Computed values

Within LDA, Au2U [P6/mmm, no. 191] (remark: not the ground state) is found to have a lowest optical phonon at the zone centre (negative if imaginary) of 70.97 cm⁻¹.
Within HSE, ordered Rb0.25Li0.75GaH [Pm, no. 6] is found to have a theoretical band gap of 0.65 eV.
Au9Fe7 [I4/mmm, no. 139] (at the lattice parameters of Fe7Pd9) was studied in HSE, where its density of states within about 0.4 eV of the Fermi level equals 0.391 states/eV per atom, its spin polarisation near the Fermi level equals -8.45 % and its largest spin moment on one atom equals 3.549 μB.
When CO2 (Pa-3) at ambient pressure is measured, the volume is 14.82 Å³/atom (150 K, diffraction). Within r2SCAN+D3(BJ), carbon dioxide [R-3c, no. 167] (under an applied pressure of 3 GPa) is found to have a volume of 11.7 Å³ per atom.
C14F8S2 [P21/c] was studied in rVV10, where its shear modulus (Hill average) equals 3.68 GPa, its Young's modulus (Hill average) equals 10.14 GPa and its Poisson's ratio (Hill average) equals 0.378.
Within HISS, ZnNi8 [I4/mmm, no. 139] (remark: doubtful: the cell isn't fully relaxed) is found to have a net moment of 0.86 μB per atom.
carbon tet [C2/c, no. 15] (under an applied pressure of 8 GPa) was studied in RS-DDH, where its theoretical smallest direct gap equals 6.893 eV.
ZnScInO4 [R3m, no. 160] (ε_biax = +2% in the (0001) plane, all other strains zero) was studied in r²SCAN, where its energy relative to the unstrained cell equals 11.94 meV/atom and its mean in-plane stress, positive in tension equals 7.491 GPa.
HgSn2PbSe4 [P2/m, no. 10] was studied in LDA, where its density of states within about 0.4 eV of the Fermi level equals 0.304 states/eV per atom.
Within GGA-PBEsol, PdPtHf4 [P4/mmm, no. 123] is found to have a volume of 18.7 Å³ per atom.
Within WC, Mn2C [Pnnm, no. 58] is found to have a density of states within about 0.2 eV of the Fermi level of 1.242 states/eV per atom, a spin polarisation near the Fermi level of 40.39 %, a largest spin moment on one atom of 1.414 μB, a magnetocrystalline anisotropy (positive for an easy axis) of -0.094 meV/atom, a magnetocrystalline anisotropy per volume (positive for an easy axis) of -1.609 MJ/m³ and an orbital moment of the most magnetic element of 0.015 μB.
Within GGA-PBEsol, ordered Zr1.5Ti0.5CGe [P3m1, no. 156] is found to have a density of states within about 0.2 eV of the Fermi level of 0.368 states/eV per atom, a shear modulus (Hill average) of 95.18 GPa, a Young's modulus (Hill average) of 237.4 GPa, an elastic constant C11 of 268.4 GPa, an elastic constant C12 of 84.27 GPa and an elastic constant C13 of 109.0 GPa.
Within MACE-MPA-0 (machine-learned potential), ScY3Ca2O8 [Cm, no. 8] is found to have a lowest optical phonon at the zone centre (negative if imaginary) of 30.56 cm⁻¹.
AlNb4N3 [P63/mmc, no. 194] was studied in MACE-MPA-0 (machine-learned potential), where its volume equals 12.6 Å³ per atom.
NpCuPO [P4/nmm] (+0.8% uniaxial strain along [001]) was studied in HSE, where its density of states within about 0.2 eV of the Fermi level equals 0.108 states/eV per atom, its spin polarisation near the Fermi level equals 78.77 % and its largest spin moment on one atom equals 2.669 μB.
CoRh2Si [I4/mmm, no. 139] was studied in PET-OMat-S (machine-learned potential) (remark: without LO-TO splitting), where its top optical phonon equals 277 cm⁻¹.
KGdTe2 [R-3m] was studied in MACE-MPA-0 (machine-learned potential), where its elastic constant C44 equals 15.83 GPa, its Poisson's ratio (Hill average) equals 0.258, its longitudinal speed of sound in a polycrystal equals 3.065 km/s, its transverse speed of sound in a polycrystal equals 1.750 km/s and its elastic Debye temperature equals 173.7 K.
Within r2SCAN+SOC, ordered CaNbSn0.5Ge0.5 [Cmcm, no. 63] (uniaxially strained by -1% along [010]) is found to have a theoretical band gap of 0.00 eV.
MnYGe2 [Cmcm, no. 63] was studied in r²SCAN (remark: not the ground state; doubtful), where its volume equals 19.7 Å³ per atom.
InNaGeS4 [I-4, no. 82] was studied in r²SCAN, where its energy of formation equals -0.80 eV per atom.
Within BEEF-vdW, MnTa2Se4 [C2/m] is found to have a net moment of 0.66 μB per atom.
Within HSE, RuNiLaGe2 [I-4m2, no. 119] is found to have a theoretical band gap of 0.00 eV.
Within GGA-PBEsol, InZn4Cu5 [P4/mmm, no. 123] (uniaxially strained by -0.8% along [110]) is found to have a theoretical band gap of 0.00 eV.
Within PET-MAD-S 1.6 (machine-learned potential), InB4N3P2 [R3m, no. 160] is found to have an energy of formation of -0.17 eV per atom.